Simulation summary

DFT (PBE) run on monoclinic PtNiGe2 in P21/m, no. 11, (001) in-plane biaxial strain of -0.5% finished: lattice constant a = 5.492 Å, lattice constant b = 3.624 Å, lattice constant c = 6.143 Å, density = 10.84 g/cm³, mean distance to the nearest neighbour = 2.419 Å, shortest distance from Ge to its first shell of neighbours = 2.355 Å
GFN1-xTB (tight binding) run on orthorhombic AlB3N4 in Imm2, no. 44, at 1.5 GPa finished: mean electron effective mass = 1.28 m_e
DFT (r2SCAN) run on cubic K3BiCl6 in Fm-3m, no. 225 finished: mean electron effective mass = 0.71 m_e
DFT (PBEsol) run on tetragonal Ba2CaTeO6 in I4/m, no. 87 finished: density = 6.083 g/cm³, lattice constant a = 5.915 Å; vs experiment: Ba2CaTeO6 (perovskite-type, Fm-3m): density = 6.04 g/cm³ (X-ray density)
DFT (PBE) run on rhombohedral NiO in R-3m, no. 166, applied [1-100]–[0001] shear of +5.4% (remark: doubtful: the k-points may have missed a band edge, or a crossing of bands) finished: theoretical band gap = 0.89 eV; vs experiment: unstrained NiO (R-3m): band gap = 3.5 eV (4 K, optical reflectivity)
AM05 run on cubic Mg3ZnS4 in Pm-3m, no. 221, at 6 GPa (remark: doubtful: it includes the strain energy of another functional's geometry) finished: enthalpy relative to the R-3m structure = 1.01 meV/atom
GFN1-xTB (tight binding) run on trigonal Sn3Si in P3m1, no. 156 finished: lowest optical phonon at the zone centre (negative if imaginary) = 18.51 cm⁻¹
rev-vdW-DF2 run on Ge7SiC8 in P3m1, +0.8% biaxial strain in the (0001) plane finished: strain normal to the (0001) plane = -0.271 %
DFT (r2SCAN) run on NaMgNdHg in F-43m, +2% uniaxial strain along [001] (remark: not the ground state) finished: volume = 27.8 Å³/atom
DFT (r2SCAN) run on cubic Mg2AgCd in Fm-3m, no. 225 finished: volume = 19.2 Å³/atom
PET-OMat-S (machine-learned potential) run on Ge5SiN8 in F-43m, -1% biaxial strain in the (001) plane finished: energy relative to the unstrained cell = 2.640 meV/atom, mean in-plane stress, positive in tension = -4.302 GPa
DFT (PBE) run on orthorhombic Hf2ZrO6 in Immm, no. 71 finished: formation energy = -3.43 eV/atom
DFT (r2SCAN) run on Cs2YAgF6 in Fm-3m, +1.5% biaxial strain in the (110) plane (remark: doubtful) finished: hole mass (harmonic mean over directions) = 2.578 m_e
PW91 run on monoclinic GaAlSe3 in Cm, no. 8 finished: formation energy = -0.64 eV/atom
optB88-vdW run on BN in Fm-3m finished: formation energy = 0.17 eV/atom; vs experiment: BN (P63/mmc): formation enthalpy = -250 kJ/mol, or -1.3 eV/atom (298 K, NIST-JANAF thermochemical tables)
DFT-LDA run on monoclinic ZnGeN2 in P21/c, no. 14, (001) in-plane biaxial strain of -1.5% finished: theoretical smallest direct gap = 1.844 eV; vs experiment: unstrained ZnGeN2 (Pna21): band gap = 3.2 eV (powder, diffuse reflectance at room temperature)